wolframite InO4Ta / DFT-PBEsol / ΔHf -2.4 eV/atom
Ir6NbW in P-6m2, #187 / DFT-PBEsol / ΔHf -0.5 eV/atom
Gd4O4SSe in C2/m, #12 / PBEsol+U / total magnetic moment per atom 2.8 Bohr magnetons per atom
InSbSe3 in Cmc21, +3% uniaxial strain along [100] / MACE-MPA-0+D3(BJ) (machine-learned potential) / atomic volume 26 Å3/atom
BaGaZn in P4/nmm, #129 / MACE-MPA-0 (machine-learned potential) / ΔHf -0.3 eV/atom
SrAuZn in Imma / HISS+SOC / computed band gap 0.0 eV
Cl4PbSr in R-3m, #166, SL with (m, n) = (1, 1) / DFT (LDA) (remark: doubtful) / directional harmonic mean hole mass ⟨1/mh*⟩⁻¹ 1.017 m₀
NbSiZr in Ima2, #46, lattice fixed to that of ZrWSi / DFT-HSE06 / density of electronic states g(E) within roughly 0.2 eV on either side of the Fermi level 0.486 states/eV per atom
L10 AuCu in P4/mmm, +2% uniaxial strain along [100] / DFT-PBEsol / atomic volume 14 Å3/atom; vs experiment: unstrained AuCu (P4/mmm): volume = 14.39 Å³/atom (diffraction)
2H delafossite AlAuO2 / LAK / computed band gap 1.0 eV
GaAlB2N4 in R3m / PET-MAD-S 1.6 (machine-learned potential) / ΔHf -0.9 eV/atom
BaAgAl in P4/nmm / PET-OMat-S (machine-learned potential) / ΔHf -0.2 eV/atom
Co2NbSi2 in I4/mmm / DFT-r2SCAN / cell length a 3.599 Å / cell parameter along the c axis 9.703 Å / ρ_calc 7.053 g/cc / average nearest-neighbor distance 2.320 Å / minimum first-shell coordination distance d_min of Si 2.201 Å / longest Si bond length in the first coordination shell 2.316 Å
C3Ge5 in R3m, #160 / DFT-HSE06 / ΔHf 0.5 eV/atom
LaBiRuAlO6 in R3 / DFT-PBEsol / ΔE_mix vs. R-3 La2RuAlO6 and R-3 Bi2RuAlO6 -4.410 meV per atom / polycrystalline Poisson's ratio ν (Hill average) 0.343 / vL (polycrystal) 5.708 km/s / transverse sound velocity vt of the polycrystalline aggregate 2.788 km/s / Debye temperature derived from elastic moduli 413.3 K
AsNbSbTa in Pmm2, #25 / DFT (LDA) / computed band gap 0.0 eV
F2InTl in Imma, #74 / r2SCAN+rVV10 (remark: doubtful: the cell and its end members may not have kept one structure) / ΔE_mix vs. P4/nmm TlF and P4/nmm InF -6.046 meV per atom
Ga2MgSrZn in I-4m2, #119 / DFT-PBEsol / density of electronic states g(E) within roughly 0.2 eV on either side of the Fermi level 0.397 states/eV per atom / G_Hill 34.61 GPa / aggregate Young's modulus Y (VRH) 84.63 GPa / c11 94.05 GPa / c12 20.87 GPa / c13 34.52 GPa
wurtzite AlN in P63mc, +3.38% shear strain between [0001] and [11-20] / DFT-r2SCAN / minimum optical phonon frequency ω_min at the Γ point (imaginary modes negative) 249.0 1/cm / average high-frequency dielectric constant 4.207 / direction-averaged n(0) 2.051; vs experiment: unstrained AlN (P63mc): electronic permittivity = 4.6; unstrained AlN (wurtzite, P63mc): refractive index = 2.2 (300 K)
PTiV in P-62m, #189 / WC / density of electronic states g(E) within roughly 0.2 eV on either side of the Fermi level 1.251 states/eV per atom
IrSc4Zn3 in P4/mmm, #123 / DFT-PBEsol / K0 102 GPa
ZnGa6SnN8 in P-42m / DFT-PBEsol (remark: doubtful) / total (electronic + ionic) dielectric constant 12
NaNbO6Sc2 in R3, #146 / evGW0@PBEsol / computed band gap 6.1 eV
F6MgSi in Fm-3m, #225 / DFT-HSE06 / electron effective mass m* 0.57 m₀
MgO2Zn in P-4m2, #115, -2% uniaxial deformation along [001] / DFT-HSE06 / computed band gap 3.7 eV; vs experiment: Mg0.5Zn0.5O (alloy): band gap = 4.5 eV (film)
Cu2Lu2S3Se3Sr2 in Cm, #8 / PET-OMAD-S (machine-learned potential) / K0 55 GPa
L12 Co3Ta, (001)-plane biaxial strain: +0.75% / PET-MAD-S 1.6 (machine-learned potential) / strain energy per atom 1.563 meV per atom / avg. in-plane stress (+ = tension) 2.903 GPa
Sn5S4Te in R-3m, on the lattice of Pb5S4Te / DFT-r2SCAN / minimum optical phonon frequency ω_min at the Γ point (imaginary modes negative) -116.7 1/cm
Br3IO2V2 in P1, #1 / DFT-HSE06 / total magnetic moment per atom 0.2 Bohr magnetons per atom
InAlN2 in P3m1 / DFT-PBEsol (remark: without LO-TO splitting) / highest phonon wavenumber at q = 0 (without LO–TO splitting) 707 1/cm
LuSiTi in P4/nmm, #129 / DFT-HSE06 / computed band gap 0.0 eV
Fe2MoNSc in P4/mmm, #123 / DFT-HSE06 / atomic volume 13 Å3/atom